DFT results

According to HSE, tetragonal Ba3VSe5 (space group I4/mcm, no. 140) has a calculated band gap of 1.16 eV.
According to r²SCAN, cubic ordered Ba0.5Ca0.5 (space group Fd-3m, no. 227) has a calculated band gap of 0.00 eV.
According to HSE, Zn3Se2Te (space group P3m1) has a calculated band gap of 1.53 eV.
At the SOGGA11-X level, PbFCl-type zirconium oxide sulfide shows a calculated band gap of 3.41 eV.
At the rVV10 level, monoclinic ordered GaGeTe0.25S0.75 (space group Pm, no. 6) (remark: doubtful: the gap is so narrow that the bands may be crossed or inverted) shows a calculated band gap of 0.12 eV.
Experimentally, unstrained ZrSe3 (P21/m) has a band gap of 1.1 eV (single crystal, 295 K, optical absorption). According to HSE03+SOC, monoclinic ZrSe3 (zirconium triselenide) (space group P21/m, no. 11) (biaxially strained by +3% in the (001) plane, cell otherwise fixed) has a calculated band gap of 1.16 eV.
At the HISS level, trigonal V2TiS5Te (space group P3m1, no. 156) shows a calculated band gap of 0.00 eV.
At the HISS+SOC level, rhombohedral B2PSb (space group R3m, no. 160) shows a calculated band gap of 1.00 eV.
At the GGA-PBEsol level, rhombohedral ordered Mg0.2Hg0.8S0.6Te0.4 (space group R3m, no. 160) shows a calculated band gap of 0.00 eV.
At the HSE12+SOC level, triclinic Lu5ScWO12 (space group P1, no. 1) (same cell size and shape as YLu5WO12) shows a calculated band gap of 4.87 eV.
According to HISS, WSTe (space group Cm) has a calculated band gap of 0.85 eV.
According to HISS, monoclinic BiBr3 (bismuth(III) bromide) (space group C2/m, no. 12) (biaxially strained by +1% in the (001) plane, cell otherwise fixed) has a calculated band gap of 3.75 eV.
According to DD-r2SCANH+SOC, MgZnSiO4 (space group Imma) has a calculated band gap of 6.59 eV.
At the HSE level, monoclinic NaHTe (space group P21/m, no. 11) shows a calculated band gap of 2.95 eV.
According to HISS, CuIn2 (space group Fm-3m) has a calculated band gap of 0.00 eV.
At the HSE level, rhombohedral Sr2Au3Ge (space group R-3m, no. 166) (ε_biax = -1.5% in the (0001) plane) shows a calculated band gap of 0.00 eV.
According to HSE, tetragonal Ti3Nb2Cu (space group P4/mmm, no. 123) has a calculated band gap of 0.00 eV.
According to PBEsol+DMFT, HfRh2Cu (space group P4/mmm) has a calculated band gap of 0.00 eV.
According to HSE, tetragonal Pd8Al (space group I4/mmm, no. 139) has a calculated band gap of 0.00 eV.
According to DSH, BaSrAl2Ga2O8 (space group P-3) has a calculated band gap of 7.35 eV.
Experimentally, unstrained FeGe2 (I4/mcm) has a band gap of 0 eV (metallic, no gap). At the PBEsol+SOC level, CuAl2-type iron digermanide (-1.6% uniaxial deformation along [001]) shows a calculated band gap of 0.00 eV.
According to BEEF-vdW, tetragonal BaScGeF (space group P4/nmm, no. 129) (ε_biax = +1% in the (110) plane) has a calculated band gap of 0.64 eV.
According to r2SCAN+SOC, InAuAs2 (space group P2/m) has a calculated band gap of 0.00 eV.
According to GGA-PBEsol, hexagonal W2N (ditungsten nitride) (space group P63/mmc, no. 194) (ε_biax = +1.5% in the (10-10) plane) has a calculated band gap of 0.00 eV.
At the B1WC level, half-Heusler TiPtGe (space group F-43m) (+0.75% uniaxial strain along [110]) shows a calculated band gap of 1.77 eV.
According to HSE, LaYSe4 (space group C2/m) has a calculated band gap of 2.39 eV.
According to LDA (VWN), trigonal Zr6C2O (space group P-31m, no. 162) has a calculated band gap of 0.00 eV.
According to HSE, rhombohedral Sr4SnTe5 (space group R-3m, no. 166) has a calculated band gap of 1.98 eV.
At the HSE level, cubic Ti3Ru (space group Fm-3m, no. 225) shows a calculated band gap of 0.00 eV.
According to DD-r2SCANH, tetragonal KN3 (potassium azide) (space group P4/mmm, no. 123) has a calculated band gap of 7.13 eV.
Experiment gives unstrained CuSbS2 (Pnma) a band gap of 1.5 eV. According to TM, chalcostibite copper antimony disulphide (ε_biax = -1% in the (001) plane) has a calculated band gap of 0.88 eV.
At the HSE level, orthorhombic ScCoNi2B2 (space group Cccm, no. 66) shows a calculated band gap of 0.00 eV.